With HSE, we obtain for tetragonal Li2RaGeSe4 in I-42m (-1.6% isotropic strain within the (001) plane) a calculated smallest direct gap of 2.426 eV, an energy relative to the unstrained cell of 2.731 meV/atom and a mean in-plane stress, positive in tension of -1.028 GPa.

Calculations on rhombohedral Sb2Se2Te in R3m (-3% axial strain along [0001] at fixed cross-section) with rVV10 (remark: without LO-TO splitting) yield a highest zone-center phonon of 179 cm⁻¹.

Calculations on rhombohedral SrSc2HfO6 in R3 with MACE-MPA-0 (machine-learned potential) yield a bulk modulus of 136 GPa.

With PET-OMat-S (machine-learned potential), we obtain for monoclinic CaAuInGa in C2/m (at 1.5 gigapascals) a volume of 21.9 Å³ per atom.

With PET-OMAD-S (machine-learned potential), we obtain for tetragonal SrNbNO2 in P4mm (remark: without LO-TO splitting) a highest zone-center phonon of 769 cm⁻¹.

Calculations on trigonal NbReS3Se in P3m1 with r²SCAN+D3(BJ) yield a volume of 19.0 Å³ per atom.

Calculations on Mg2Cd2ZnTe5 in R3m with HSE12 yield a calculated smallest direct gap of 2.322 eV.

Calculations on tetragonal MoAl3 in P4/mmm with HSE yield a calculated band gap of 0.00 eV. Measurements on MoAl3 (phase not stated) find a band gap of 0 eV (metallic, no gap).

Calculations on orthorhombic Mg4SeTe3 in Pmn21 with r²SCAN yield a formation energy of -1.16 eV per atom.

With GGA-PBEsol, we obtain for rhombohedral MgAl2TiO6 in R3 (ε_[0001] = -1.2%, uniaxial) an energy relative to the unstrained cell of 1.252 meV/atom and a uniaxial stress, positive in tension of -3.588 GPa.

Calculations on tetragonal MoPt6Zn in P4/mmm with MACE-MPA-0 (machine-learned potential) yield a lowest optical phonon at the zone centre (negative if imaginary) of 82.72 cm⁻¹.

With SCAN+rVV10, we obtain for CrAl5 in P6322 (on the lattice of MoAl5) a density of states within about 0.4 eV of the Fermi level of 0.303 states/eV per atom.

Calculations on GaSb3STe5 in R3m (at 4 GPa) with rVV10 yield a density of states within about 0.2 eV of the Fermi level of 0.162 states/eV per atom.

Calculations on monoclinic NaLiZnPbSe4 in Pc with GGA-PBEsol yield a volume of 27.4 Å³ per atom.

Calculations on Mo2O3 in R-3c (+1.5% uniaxial strain along [11-20]) with r²SCAN yield a calculated band gap of 0.00 eV.

With GGA-PBEsol, we obtain for orthorhombic Mg2Cd3S4Se in Imm2 (-0.75% isotropic strain within the (001) plane) a lowest optical phonon at the zone centre (negative if imaginary) of 37.85 cm⁻¹, a mean electronic relative permittivity of 5.479 and a long-wavelength refractive index (mean over directions) of 2.341.

Calculations on CuSO4 in I-4 with GGA-PBEsol (remark: doubtful: the cells may be in different spin or electronic states, so their differences needn't come from the stated change) yield a lowest optical phonon at the zone centre (negative if imaginary) of 116.3 cm⁻¹.

With GGA-PBEsol, we obtain for cubic perovskite potassium tantalate (applied [001]–[110] shear of +2.4%) (remark: without LO-TO splitting) a highest zone-center phonon of 539 cm⁻¹. In experiments on unstrained KTaO3 (Pm-3m), the highest zone-centre phonon is 546 cm⁻¹ (single crystal, 300 K, hyper-Raman scattering).

With HSE, we obtain for tetragonal SrPb2SnO in P4/mmm a shear modulus (Hill average) of 30.37 GPa, a Young's modulus (Hill average) of 76.90 GPa, an elastic constant C11 of 98.52 GPa, an elastic constant C12 of 26.05 GPa, an elastic constant C13 of 31.63 GPa and an elastic constant C33 of 120.7 GPa.

With HSE06+D3(BJ), we obtain for rhombohedral In3GaSe2S2 in R3m (ε_[11-20] = +3%, uniaxial) (remark: without LO-TO splitting) a highest zone-center phonon of 295 cm⁻¹.

With SG4, we obtain for tetragonal TaIr2Cu in P4/mmm (at the lattice parameters of TaCo2Cu) a density of states within about 0.2 eV of the Fermi level of 0.135 states/eV per atom, a Drude plasma energy (mean over directions) of 4.067 eV, a Drude plasma energy (in the basal plane) of 4.209 eV, a Drude plasma energy (along c) of 3.768 eV, a resistivity times mean free path, ρλ (mean over directions) of 23.38 10⁻¹⁶ Ω m² and a resistivity times mean free path, ρλ (in the basal plane) of 22.02 10⁻¹⁶ Ω m².

Calculations on hexagonal CsRbLu2O4 in P-6m2 with HISS yield a calculated smallest direct gap of 5.319 eV.

Calculations on tetragonal ZrCoNiSi2 in I-4m2 (ε_[001] = -1%, uniaxial) with LAK yield a magnetic moment of 0.29 μB per atom.

With GGA-PBEsol, we obtain for monoclinic Ge2STe in Cm (+1% isotropic strain within the (100) plane) (remark: without LO-TO splitting) a highest zone-center phonon of 205 cm⁻¹.

With rev-vdW-DF2, we obtain for cinnabar (mercury sulfide) (-1.5% isotropic strain within the (10-10) plane) an energy relative to the unstrained cell of 1.516 meV/atom and a mean in-plane stress, positive in tension of -0.668 GPa.

Calculations on trigonal Zn2Cd4SeTe5 in P3m1 (+3% isotropic strain within the (0001) plane) with HSE yield a lowest optical phonon at the zone centre (negative if imaginary) of 21.98 cm⁻¹.

With GGA-PBEsol, we obtain for MnFe2Ni in I4/mmm (+2% biaxial strain in the (001) plane) (remark: doubtful; without LO-TO splitting) a highest zone-center phonon of 259 cm⁻¹.

With r²SCAN, we obtain for orthorhombic aluminum niobate in Cmmm a lattice constant a of 6.380 Å, a lattice constant b of 6.499 Å, a lattice constant c of 2.986 Å, a density of 4.932 g/cm³, a mean distance to the nearest neighbour of 1.939 Å and a mean distance from Nb to its 6 nearest neighbours of 1.980 Å.

Calculations on orthorhombic BaPbHf2O6 in Imm2 with HSE06+BSE yield a refractive index at 589 nm with excitons of 2.395.

With r²SCAN+SOC, we obtain for orthorhombic MgZr3Pt2CuAl2 in Amm2 (remark: doubtful: it includes the strain energy of another functional's geometry) a formation energy of -0.80 eV per atom.

Calculations on orthorhombic zirconium monogermanide in Cmcm (+1.5% isotropic strain within the (001) plane) with HSE yield a volume of 18.9 Å³ per atom.

With GGA-PBEsol, we obtain for ZnIn4P4S in R3m an electron effective mass of 0.06 electron masses.